Simulation summary

Task: estimate the PBEsol result for MnFe5Pt6 in Cmmm (constrained to the MnFe5Ni6 lattice) (remark: doubtful).
Answer: net magnetization 0.64 μ_B/atom

Task: estimate the SOGGA11 result for Ru2Co11NiZn2 in I4/mmm (under biaxial strain of +2% in the (001) plane, other dimensions fixed).
Answer: net magnetization 0.74 μ_B/atom

Q: What does r²SCAN give for MnFe3Pd3Ni in Pmm2 (2 GPa)?
A: The net magnetization is 1.86 μ_B/atom.

Task: estimate the optB86b-vdW result for Cs2LiMnI6 in P-3m1.
Answer: net magnetization 0.40 μ_B/atom

Task: estimate the HSE06 result for FeCoIn in I4mm.
Answer: net magnetization 1.62 μ_B/atom

Q: What does r²SCAN give for Co3Ru4Cu5 in P3m1?
A: The net magnetization is 0.54 μ_B/atom.

Task: estimate the r²SCAN result for Co7Ni2Cu in P3m1.
Answer: net magnetization 1.40 μ_B/atom

Task: estimate the HSEsol result for NdPd2Sn2 in I4/mmm (uniaxial [100] strain of -1%).
Answer: net magnetization 0.63 μ_B/atom

Task: estimate the HSE06 result for BaMgMnO4 in I4mm.
Answer: net magnetization 0.00 μ_B/atom

Q: What does r²SCAN-L give for MnFe2PdNi2 in P4mm?
A: The net magnetization is 1.86 μ_B/atom.

Q: What does HSE06 give for CoCu3 in Cmmm?
A: The net magnetization is 0.53 μ_B/atom.

Q: What does r²SCAN give for NiTiO3 in R32 ((0001)-plane biaxial strain: -4.5%) (remark: not the ground state)?
A: The net magnetization is 0.40 μ_B/atom.
In the lab, unstrained NiTiO3 (R-3) shows a saturation moment per atom of 0.446 μB (in a saturating field, 1.5 K, pulsed-field magnetisation).

Task: estimate the PBEsol result for MnPd4 in P-1 (uniaxial [010] strain of -0.5%).
Answer: net magnetization 0.00 μ_B/atom

Q: What does r²SCAN+SOC give for TiTaFeCo in F-43m?
A: The net magnetization is 0.46 μ_B/atom.

Task: estimate the LDA result for Co2PtNi in P4/mmm.
Answer: net magnetization 1.13 μ_B/atom

Task: estimate the r²SCAN result for L10 FePt in P4/mmm (+1.5% shear deformation between [110] and [001]).
Answer: net magnetization 1.76 μ_B/atom
Experiment gives unstrained FePt (P4/mmm) a net moment of 1.7 μB/atom.

Q: What does r²SCAN give for Ni in Fm-3m?
A: The net magnetization is 0.69 μ_B/atom.
When it is measured, the saturation moment per atom is 0.6 μB (bulk value).

Q: What does PBEsol give for CsFeSb in P4/nmm (2 GPa)?
A: The net magnetization is 0.00 μ_B/atom.

Q: What does SCAN give for FeNiMn2O6 in R3 (on the lattice of FeNiTi2O6)?
A: The net magnetization is 1.20 μ_B/atom.

Task: estimate the LAK result for Ca2CrO4 in I4/mmm (+4.5% shear deformation between [110] and [001]).
Answer: net magnetization 0.29 μ_B/atom

Task: estimate the PBEsol result for FeTi2Ga2 in P4/mbm (+1.5% biaxial strain in the (001) plane).
Answer: net magnetization 0.18 μ_B/atom

Task: estimate the MS1 result for MgMn2Rh3 in P4/mmm.
Answer: net magnetization 1.32 μ_B/atom

Task: estimate the PBEsol result for VAu2 in Cmcm (under biaxial strain of -1.5% in the (001) plane, other dimensions fixed).
Answer: net magnetization 0.00 μ_B/atom

Task: estimate the rVV10 result for BaCaRuAlO6 in F-43m (remark: not the ground state).
Answer: net magnetization 0.30 μ_B/atom

Q: What does BEEF-vdW give for Cu7Fe in I4/mmm?
A: The net magnetization is 0.00 μ_B/atom.

Task: estimate the AM05 result for LaFe2Sn in P63/mmc (constrained to the LaFe2Ge lattice).
Answer: net magnetization 0.64 μ_B/atom

Q: What does MS0 give for TiV2Mn in Fm-3m (constrained to the TiV2Mo lattice) (remark: doubtful)?
A: The net magnetization is 0.75 μ_B/atom.

Q: What does LDA give for Pb2Mn2STe3 in C2/m (constrained to the Pb2Cd2STe3 lattice)?
A: The net magnetization is 1.25 μ_B/atom.

Task: estimate the HISS result for RbKMoCl4Br2 in C2.
Answer: net magnetization 0.22 μ_B/atom

Q: What does PBEsol give for FeCuBi2O6 in R3 (remark: not the ground state)?
A: The net magnetization is 0.30 μ_B/atom.

Task: estimate the BLYP result for Sc2IrCo in P4/mmm.
Answer: net magnetization 0.07 μ_B/atom

Q: What does r²SCAN give for CuZnP2O7 in C2?
A: The net magnetization is 0.09 μ_B/atom.